| Formula | Space group | Case | Theory | Remark | Average volume per atom [Å^3/atom] | lab value |
|---|---|---|---|---|---|---|
| MoNbSSe3 | P3m1 | - | GFN1-xTB (tight binding) | doubtful: it relaxed to a cell whose proportions differ from the given one's by over 8% | 18 | - |
| D022 Ni3V | I4/mmm | at a pressure of 6 GPa | MEAM (force field) | - | 12 | Ni3V (I4/mmm) at ambient pressure: volume 11.14 Å³/atom (diffraction) |
| zinc blende InSb | F-43m | - | PET-OMat-S (machine-learned potential) | - | 36 | volume 33.98 Å³/atom (diffraction) |
| WO3 | P4/nmm | at 8 GPa | r2SCAN | - | 13 | WO3 (P4/nmm) at ambient pressure: volume 13.83 Å³/atom (diffraction) |
| Bi3Sr2Ba3 | P-4m2 | - | PBE+D3(BJ) | - | 41 | - |
| In2CuGeO6 | P-6m2 | at a pressure of 16 GPa | PBE | - | 11 | - |
| Sr2ZrSnO6 | P4/mmm | at 8 GPa | LDA | - | 13 | - |
| Si5Ge2Sn3 | Cm | +1% (001) biaxial strain | PET-OMat-S (machine-learned potential) | - | 25 | - |
| CuHg3 | Pm-3m | - | LDA | - | 18 | - |
| Sn2AlPtLa2 | Imm2 | +0.8% (001) biaxial strain | SevenNet-l3i5 (machine-learned potential) | - | 27 | - |
| AgTaP2 | R-3m | - | vdW-DF-C09 | - | 17 | - |
| Ni3Ru3Fe2 | Pmmm | - | PET-OMat-S (machine-learned potential) | - | 12 | - |
| AgK5Te3 | P-62m | at a pressure of 1 GPa | PET-MAD-S 1.6 (machine-learned potential) | - | 40 | - |
| beta-Si3N4 | P63/m | started as P63 | SevenNet-l3i5 (machine-learned potential) | - | 11 | volume 10.40 Å³/atom (295 K, diffraction) |
| Al9ZnMnMo | P-6m2 | - | MACE-MPA-0 (machine-learned potential) | - | 16 | - |
| InN | P-6m2 | - | LDA | - | 13 | InN (P63mc): volume 15.39 Å³/atom (diffraction) |
| InZr2S3 | P-3m1 | at a pressure of 1.5 GPa | LDA | - | 20 | - |
| GaAuSe2 | P3m1 | - | PBE | - | 27 | - |
| Cd2SSe | P3m1 | - | PBE+D3(BJ) | - | 27 | - |
| TaMnZnAl9 | P-6m2 | - | SevenNet-0 (machine-learned potential) | - | 16 | - |
| InAl2P3 | R3 | - | PBE | - | 23 | - |
| corundum-type In2O3 | R-3c | +1% (0001) biaxial strain | PBE | - | 13 | unstrained In2O3 (R-3c): volume 12.61 Å³/atom (diffraction) |
| Au2KRb | Fm-3m | at a pressure of 4 GPa | PBEsol | - | 26 | - |
| CdAg2Mg | Fm-3m | - | PET-OMAD-S (machine-learned potential) | - | 18 | volume 18.29 Å³/atom (diffraction) |
| PtRuBe2 | P4/mmm | at a pressure of 2 GPa | CHGNet 0.3.0 (machine-learned potential) | - | 11 | - |
| AlNi2As | Pmn2_1 | - | PBE | - | 14 | - |
| Al2PSb | R3m | +1% (0001) biaxial strain | AM05 | - | 25 | - |
| SiGe | C2/c | at a pressure of 1.5 GPa | PBEsol | - | 21 | - |
| L11 CoPt | - | - | SevenNet-0 (machine-learned potential) | - | 14 | CoPt (P4/mmm): volume 13.34 Å³/atom (diffraction) |
| wurtzite CuCl | - | - | PBE+D4 | - | 19 | volume 21.25 Å³/atom (diffraction) |
| cubic GaSb | - | - | MACE-MPA-0 (machine-learned potential) | - | 30 | - |
| Co2Zr2PSb | R3m | - | PBE | - | 17 | - |